Calculated properties

B3LYP gives wurtzite gallium(III) arsenide in P6_3mc a theoretical band gap of 1.69 eV. Experimentally, GaAs (phase not stated) has a band gap of 1.42 eV (approximate, undoped).
GGA-PBEsol predicts that NbWS2Te2 in P3m1 has a theoretical band gap of 0.00 eV.
GGA-PBE gives Li2CoCl4 in Cmmm a cell volume per atom of 19.6 Å³ per atom.
MACE-MPA-0 (machine-learned potential) gives TaNbSe5 in Cm (remark: doubtful: it relaxed to a cell whose proportions differ from the given one's by over 8%) a B_0 of 23 GPa.
PET-OMat-S (machine-learned potential) predicts that Ta2NbMoCo8 in P3m1 (remark: without LO-TO splitting) has a highest-frequency Γ mode without LO–TO splitting of 364 cm-1.
GGA-PBEsol gives Hf3ZrMoWN6 in R3 (+2.4% biaxial strain in the (0001) plane, other dimensions held) a density of states within about 0.4 eV of the Fermi energy of 0.436 states/eV per atom, an elastic strain energy of 24.20 meV/atom and an average of the two in-plane principal stresses (tension taken as positive) of 13.65 GPa.
r²SCAN gives ordered Ge0.5Si0.5O2 in C2 (+4.5% uniaxial strain along [001]) a cell volume per atom of 16.4 Å³ per atom.
PBE+D3(BJ) gives BaPbO3 in Imma (remark: doubtful: it includes the strain energy of another functional's geometry) a heat of formation of -1.80 eV/atom.
GGA-PBEsol gives rutile titania in P4_2/mnm a reciprocal of the direction-averaged inverse hole effective mass of 3.497 m_e. When TiO2 (anatase, I41/amd) is measured, the hole mass is 0.8 m_e (298 K).
r²SCAN predicts that sodium monosilicide in Fm-3m (remark: doubtful: it includes the strain energy of another functional's geometry) has a heat of formation of 0.99 eV/atom.
PBE+U predicts that GdIr3B4 in P6_3/m has a cell volume per atom of 11.6 Å³ per atom.
GGA-PBEsol gives delta′-NbN in P63/mmc a θ_D from the mean sound velocity of 720.7 K. In the lab, NbN (hexagonal epsilon-NbN, P63/mmc) shows a Debye temperature of 738 K (ceramic, 300 K, from elastic constants, ultrasonic interferometry).
PET-OMat-S (machine-learned potential) gives Nb4CN3 in Pmm2 (at 6 GPa) a cell volume per atom of 11.0 Å³ per atom.
GGA-PBEsol gives Al3PAs2 in P3m1 (-0.5% biaxial strain in the (0001) plane) an out-of-plane strain normal to (0001) of 0.276 %.
GGA-PBE predicts that CrFeZnIn in P4mm has a ρ of 7.795 g/cm^3, a ⟨d_NN⟩ of 2.660 angstrom, a unit cell dimension a of 3.222 angstrom, a c of 5.909 angstrom and a ⟨d⟩ from the In site to its 14 NNs of 2.941 angstrom.
GGA-PBE predicts that wurtzite CdO in P63mc (remark: doubtful) has a Voigt–Reuss–Hill shear modulus of 18.52 GPa, a Hill Young's modulus E_H of 52.11 GPa, an elastic stiffness c11 of 125.2 GPa, an elastic stiffness c12 of 89.03 GPa, an elastic stiffness c13 of 77.82 GPa and an elastic stiffness c33 of 106.1 GPa.
DFT-LDA predicts that YScIn2N4 in Fmmm (+3% uniaxial strain along [010]) has a CBM effective mass of 0.18 m_e.
r²SCAN predicts that VCr2AlO6 in R3 (remark: not the ground state) has a net magnetization of 0.80 μ_B/atom.
WC gives Pt3NiSi4 in Pm (remark: doubtful: it includes the strain energy of another functional's geometry) a heat of formation of -0.68 eV/atom.
RPBE gives PbH4 in Cmcm a density of states within about 0.2 eV of the Fermi energy of 0.167 states/eV per atom.
GGA-PBEsol gives platinum a B_0 of 293 GPa. In the lab, Pt (Fm-3m) shows a bulk modulus of 278 GPa.
GGA-PBE gives Ge2SiN4 in P2_1/m a reciprocal of the direction-averaged inverse hole effective mass of 1.401 m_e.
rSCAN predicts that SbFeO3 in P4mm (remark: not the ground state) has a theoretical band gap of 1.03 eV.
GGA-PBEsol gives Ti4Al3Ru in Im-3m (remark: without LO-TO splitting) a highest-frequency Γ mode without LO–TO splitting of 373 cm-1.
PBE+D3(BJ) gives MnBi2Se2Te2 in R3m (+1% biaxial strain in the (0001) plane) a cell volume per atom of 28.1 Å³ per atom.
PBE+U gives EuPd2Bi2 in P4/nmm a net magnetization of 0.00 μ_B/atom.
PET-MAD-S 1.6 (machine-learned potential) gives ordered Ge0.5Si2.5N4 in I-4 a cell volume per atom of 9.8 Å³ per atom.
DFT-LDA predicts that PbAl2ZrO6 in P4/mmm (remark: doubtful: it includes the strain energy of another functional's geometry) has a heat of formation of -2.90 eV/atom.
PET-OMat-S (machine-learned potential) predicts that V2HfTa2C5 in Immm (+0.8% biaxial strain in the (010) plane) has a cell volume per atom of 10.8 Å³ per atom.
r²SCAN gives LaAgSb2 in P4/nmm (+1.2% biaxial strain in the (100) plane) an elastic strain energy of 2.617 meV/atom and an average of the two in-plane principal stresses (tension taken as positive) of 1.297 GPa.
DFT-LDA predicts that InAl5N6 in P3m1 (on the lattice of InGa5N6) has a reciprocal of the direction-averaged inverse hole effective mass of 0.730 m_e.
WC predicts that TaMn6Al3As3 in P-6m2 (-3.6% biaxial strain in the (0001) plane) has a density of states within about 0.4 eV of the Fermi energy of 0.761 states/eV per atom, a near-E_F spin polarization of 19.94 % and a maximum site-projected spin moment of 1.859 μB.